Computed values

When Pb substituting for Sc in Sc2C3N6 [R-3c] (1 in 8) is calculated with DD-r²SCANH, the theoretical largest E_g near the Fermi energy is 2.888 eV, the theoretical E_LUMO − E_HOMO is 1.347 eV, the total spin moment per cell is 1 μ_B and the maximum spin magnetic moment on a single atom is 0.187 μ_B.
When Li2BaSiTe4 [I-42m] is calculated with LDA, the theoretical largest E_g near the Fermi energy is 0.658 eV and the theoretical E_LUMO − E_HOMO is 0.658 eV.
When the point defect Al_In in In2Ga4As3Sb3 [#157] (1/6 substitution) is calculated with HSE, the theoretical largest E_g near the Fermi energy is 0.341 eV and the theoretical E_LUMO − E_HOMO is 0.341 eV.
We ran HSE on the point defect S_Te (next to 3 W) in W3MoSe5Te3 [#1] (1/12 substitution) and found that its theoretical largest E_g near the Fermi energy is 1.415 eV and its theoretical E_LUMO − E_HOMO is 1.415 eV.
When Si substituting for P in B4N3P [Amm2] (1 in 8) is calculated with HSE, the theoretical largest E_g near the Fermi energy is 0.207 eV and the theoretical E_LUMO − E_HOMO is 0.000 eV.
When the point defect Se_S in PdS [#131] (with 12.5% selenium) is calculated with HSE, the theoretical largest E_g near the Fermi energy is 0.907 eV and the theoretical E_LUMO − E_HOMO is 0.907 eV. As measured, undoped PdS (P42/m) has an optical gap of 1.6 eV (at an unstated temperature).
We ran r²SCAN on the point defect I_Te in Pb4S2SeTe [#25] (1/4 substitution) and found that its theoretical largest E_g near the Fermi energy is 0.583 eV and its theoretical E_LUMO − E_HOMO is 0.000 eV.
We ran r²SCAN on the point defect Ag_Au in K3NaAu2Bi2 [#6] (1/8 substitution) and found that its theoretical largest E_g near the Fermi energy is 0.888 eV and its theoretical E_LUMO − E_HOMO is 0.888 eV.
When a neutral Ga-on-Rh antisite in TaRhCuGa [F-43m] (32-atom cell) is calculated with HSE, the theoretical largest E_g near the Fermi energy is 0.229 eV and the theoretical E_LUMO − E_HOMO is 0.000 eV.
We ran HSE06+D3(BJ) on N2H3I3 [#11] and found that its theoretical largest E_g near the Fermi energy is 1.440 eV and its theoretical E_LUMO − E_HOMO is 1.440 eV.
When the point defect Sb_As^0 (site 1 of 3) in In6P2As3Sb [#1] (24-atom supercell) is calculated with HSE, the theoretical largest E_g near the Fermi energy is 0.232 eV and the theoretical E_LUMO − E_HOMO is 0.232 eV.
We ran GGA-PBEsol on the point defect Ce_Ti in antiferrodistortive SrTiO3 (1/8 substitution) and found that its theoretical largest E_g near the Fermi energy is 1.960 eV and its theoretical E_LUMO − E_HOMO is 1.960 eV. Measurements on undoped SrTiO3 (perovskite, I4/mcm) find a band gap of 3.26 eV (single crystal, 3 K, optical absorption).